Calculated properties

According to optB88-vdW, NbBa2Li3N4 (001) (C2/c, #15) (14.3 Å thin film) has a valence band maximum below the vacuum level of 3.29 eV.

At the r2SCAN+D3(BJ)-ATM+SOC level, the (110) surface of In2GeTe (I-42d) (9.0 Å film) shows a valence band maximum below the vacuum level of 4.78 eV.

At the HSE06 level, NbCuO3 (010) (P-1, #2) (18.0 Å thin film) shows a valence band maximum below the vacuum level of 5.97 eV.

According to HSE06, Zn3Mg2Se4Te (11-20) (R3m, #160) (6.2 Å thin film) has a valence band maximum below the vacuum level of 6.30 eV.

According to HSE06, hexagonal lanthanum bromide (0001) (6.7 Å thin film) has a valence band maximum below the vacuum level of 7.28 eV.

At the LDA level, the (100) surface of Pb3Sn2S4Se (I4mm) (8.3 Å film) shows a valence band maximum below the vacuum level of 4.58 eV.

According to LDA, Hg5S2Te3 (100) (I-4m2, #119) (4.4 Å thin film) (remark: doubtful: the cells may differ in a second way, such as a distortion that only some of them made, so their differences needn't come from the stated change) has a valence band maximum below the vacuum level of 5.27 eV.

At the TASK level, a nanosheet of GaSF (P3m1, #156) (2-layer-thick film) (remark: doubtful) shows a valence band maximum below the vacuum level of 4.01 eV.

According to MS1, the (010) surface of SrHOBr (C2/m) (10.6 Å film) has a valence band maximum below the vacuum level of 5.91 eV.

According to SG4, GaRaAs (11-20) (P3m1, #156) (13.1 Å thin film) has a valence band maximum below the vacuum level of 2.80 eV.

At the MS-B86bl level, the (110) surface of ScNbO4 (C2/m) (7.4 Å film) shows a valence band maximum below the vacuum level of 6.88 eV.

According to optB86b-vdW, a thin film exposing the (11-20) face of AlZnPS (thickness: approx. 13 Å, indexing: ordered cell, substitution: Sb for outermost P) has a valence band maximum below the vacuum level of 5.59 eV.

At the PBEsol level, the (110) surface of FrInO2 (I-42d) (20.2 Å film) shows a valence band maximum below the vacuum level of 4.53 eV.

At the r2SCAN level, a (10-10) film of KCoCl3 (about 12 Å thick (on the ordered crystal's own axes)) shows a valence band maximum below the vacuum level of 5.37 eV.

According to LDA, HgC4N2H4Br2 (100) (C2/m, #12) (17.9 Å thin film) has a valence band maximum below the vacuum level of 5.95 eV.

According to optPBE-vdW, Nb2Te3 (010) (P21/m, #11) (3.6 Å thin film) has a valence band maximum below the vacuum level of 4.71 eV.

At the r2SCAN+rVV10 level, orthorhombic TlO4Cl (001) (11.2 Å thin film) shows a valence band maximum below the vacuum level of 7.61 eV.

According to HSE06, ZnAgAsO4 (100) (I-4, #82) (12.4 Å thin film) has a valence band maximum below the vacuum level of 7.54 eV.

According to HSE06, the (100) surface of SrInP (P4/nmm) (4.3 Å film) has a valence band maximum below the vacuum level of 3.77 eV.

According to BEEF-vdW, S-site Sb (SbS) (site 1 of 2) in a sheet of ZrS2Br2 (doped with 25% antimony) (remark: doubtful) has a valence band maximum below the vacuum level of 5.74 eV.

According to PBEsol, O-site Se (SeO) in a sheet of LaOAt (1 in every 8 substituted) has a valence band maximum below the vacuum level of 5.80 eV.

According to TASK, Ti2GeO6 (001) (P42/mnm, #136) (13.2 Å thin film) has a valence band maximum below the vacuum level of 5.98 eV.

According to HISS, Zn3Cd2STe4 (11-20) (R3m, #160) (6.5 Å thin film) has a valence band maximum below the vacuum level of 6.17 eV.

At the HSE06+D3 level, a nanosheet of MoWS3Te (Pm, #6) (2-layer-thick film) shows a valence band maximum below the vacuum level of 6.22 eV.

According to HSE06, WTi2CaO8 (010) (C2/m, #12) (9.6 Å thin film) has a valence band maximum below the vacuum level of 7.98 eV.

According to r2SCAN, Rb2Se5 (010) (C2/m, #12) (8.5 Å thin film) has a valence band maximum below the vacuum level of 4.40 eV.

According to PBEsol, a thin film exposing the (11-20) face of CuGdO2 (thickness: approx. 7 Å, indexing: ordered cell) has a valence band maximum below the vacuum level of 3.80 eV.

At the HISS level, Al substituting for Ge in a sheet of GeO (6.25% Al) (remark: doubtful) shows a valence band maximum below the vacuum level of 4.93 eV.

According to HSE06, the (11-20) surface of MgCd2ZnSe4 (P3m1) (6.3 Å film) has a valence band maximum below the vacuum level of 6.48 eV.

At the HSE06 level, Al2Ga3P4Sb (010) (Cm, #8) (7.9 Å thin film) shows a valence band maximum below the vacuum level of 5.74 eV.

According to HSE06, the (001) face of cadmium selenide (CdSe) (P42/mnm, #136) (6.5 Å thin film) has a valence band maximum below the vacuum level of 6.06 eV. Measurements on CdSe (P63mc) find an ionisation energy of 6.6 eV (photoemission threshold).

According to HSE06, HgCdBeS3 (11-20) (P3m1, #156) (7.8 Å thin film) has a valence band maximum below the vacuum level of 6.44 eV.